Computed values

Ti4Pt3NiSi8 (space group Pm), neutral Si vacancy (next to 4 Pt and 2 Ti), 32-atom cell, from the pure elements by DFT-PBE => formation energy 1.25 eV
ordered In0.5Ga0.5Se, ultrathin sheet by TPSS => electron affinity 4.29 eV
cubic dimagnesium germanide, Sn atom occupying a Ge lattice site, on 1 of 16 sublattice sites by DFT (r2SCAN) => calculated widest gap near the Fermi level 0.384 eV, calculated gap between filled and empty levels 0.384 eV; vs measured: undoped Mg2Ge (Fm-3m): band gap 0.55 eV (polycrystal, thermal gap, extrapolated to 0 K)
CsCl-type FeCo, (110) slab, 7.9-Å-thick slab by EAM (force field) => surface energy 1.75 J/m²
RuGe (space group No. 221), (110) slab, 4.3-Å-thick slab by DFT-PBEsol (remark: doubtful: it includes the strain energy of another functional's geometry) => surface energy 1.75 J/m²
SnSi2Ge3 (space group No. 156), (11-20) slab, film thickness: 4.1 Å, termination: H by DFT-PBE => distance between the film's outermost nuclei other than H 2.217 Å, shortest distance between two atoms other than H 2.407 Å
ordered In0.4Ga0.6Sb (space group No. 8), neutral vacancy on the In sublattice (site 2 of 2), cell size N_atoms = 30 by DFT-PBE (remark: doubtful: the moment doesn't fit the electron count, so bands are partly filled on this k-mesh) => net spin moment of the cell 0.553 μB, largest spin moment on one atom 0.047 μB
ordered Al0.5Ga0.5N (space group No. 156), neutral Ga antisite on the Al site (site 1 of 2), relative to the pure elements, supercell of 32 atoms by RPBE (remark: doubtful: it includes the strain energy of another functional's geometry) => formation energy 1.99 eV
MgHgZnTe3 (space group P3m1), (11-20) surface, 6.7 Å film by DFT-PBE => electron affinity 3.48 eV
Ta2MoCo (space group No. 225), (110) slab, 6.7-Å-thick slab by DFT (LDA) => magnetic moment 0.05 μB per atom
rutile vanadium(IV) oxide, (001) slab, 7.0-Å-thick slab by AM05 => magnetic moment 0.19 μB per atom
WMoSe4 (space group P-3m1) by DFT (LDA) => calculated widest gap near the Fermi level 0.721 eV, calculated gap between filled and empty levels 0.721 eV; vs measured: Mo0.5W0.5Se2 (monolayer, P63/mmc): optical gap 1.65 eV (monolayer, 12 K, photoluminescence)
ordered Ga0.6Al0.4As (space group No. 160) by DFT-PBEsol => lattice constant a 4.009 Å, lattice constant c 49.01 Å
wurtzite aluminium nitride, (10-10) slab, 13.5-Å-thick slab by SCAN (remark: doubtful: it includes the strain energy of another functional's geometry) => surface energy 2.43 J/m²
indium(II) sulfide (space group No. 194) by MACE-MPA-0+D3(BJ) (machine-learned potential) => formation energy -0.62 eV per atom; vs measured: InS (Pnnm): formation enthalpy -138.1 kJ/mol (298.15 K)
PtNiSi2 (space group Pmn21), (100) surface, 3.5 Å film by DFT-PBEsol => density of states within about 0.2 eV of the Fermi level 0.724 states/eV per atom
ullmannite-type PdSbS, (001) slab, 12.5-Å-thick slab by r2SCAN+rVV10 => electron affinity 4.94 eV
Pb3ZrTiSnO9 (space group No. 6) by LAK (remark: doubtful) => electron effective mass 4.18 electron masses
fluorite-type cobalt disilicide, In atom occupying a Si lattice site, on 1 of 16 sublattice sites by optB88-vdW (remark: doubtful: it includes the strain energy of another functional's geometry) => substitution energy 1.84 eV
TiNbO4 (space group No. 119), (100) slab, 3.9-Å-thick slab by DFT (r2SCAN) (remark: doubtful) => magnetic moment 0.00 μB per atom
NaMoSO (space group R3m), (11-20) surface, 4.6 Å film by r2SCAN+rVV10 (remark: doubtful: the cells may differ in a second way, such as a distortion that only some of them made, so their differences needn't come from the stated change) => calculated band gap 0.00 eV
Ga3P2As (space group No. 8), neutral Ga antisite on the As site (site 2 of 2), relative to the pure elements, supercell of 36 atoms by DFT (LDA) (remark: doubtful: it includes the strain energy of another functional's geometry) => formation energy 1.96 eV
GeC5 (space group P3m1) by HSE03 => calculated smallest direct gap 3.507 eV
MgSn2Ge3O6 (space group No. 25) by r2SCAN+rVV10 => calculated band gap 0.96 eV
trimagnesium diphosphide (space group No. 164), (11-20) slab, 8.3-Å-thick slab by SevenNet-0 (machine-learned potential) => surface energy 0.80 J/m²
ordered W0.25Mo0.75Se0.5Te1.5, neutral vacancy on the Mo sublattice (next to 2 Mo, 1 Se and 5 Te) in a sheet, cell size N_atoms = 24 by DFT (r2SCAN) => density of states within about 0.4 eV of the Fermi level 0.344 states/eV per atom
Pb3S2Se (space group No. 164), (11-20) slab, 4.2-Å-thick slab by MACE-MPA-0 (machine-learned potential) => surface energy 0.16 J/m²
β-caesium chloride, (110) slab, 7.3-Å-thick slab by DFT-PBE => electron affinity 1.37 eV
In2Ga2SbP3 (space group Cmm2) by DFT (LDA) => shear modulus (Hill average) 35.49 GPa, Young's modulus (Hill average) 90.92 GPa, highest zone-centre vibration of the computed cell 326.8 cm⁻¹, energy of mixing from In4SbP3 and Ga4SbP3 in the P-43m structure 20.87 meV/atom, Poisson's ratio (Hill average) 0.281, Vickers hardness (empirical estimate) 5.359 GPa
ordered In1.5Al1.5N2As (space group No. 156), neutral vacancy on the Al sublattice (site 3 of 3), cell size N_atoms = 36 by DFT (r2SCAN) => mean outward shift of the defect site's first shell of neighbours -0.315 Å, largest shift of a host atom 0.362 Å
MoAlB MAB phase by DFT (LDA) => density of states within about 0.2 eV of the Fermi level 0.237 states/eV per atom
In3Te4 (space group No. 166), ultrathin sheet, 1L by PBE+D3(BJ) => cleavage energy 0.45 J/m²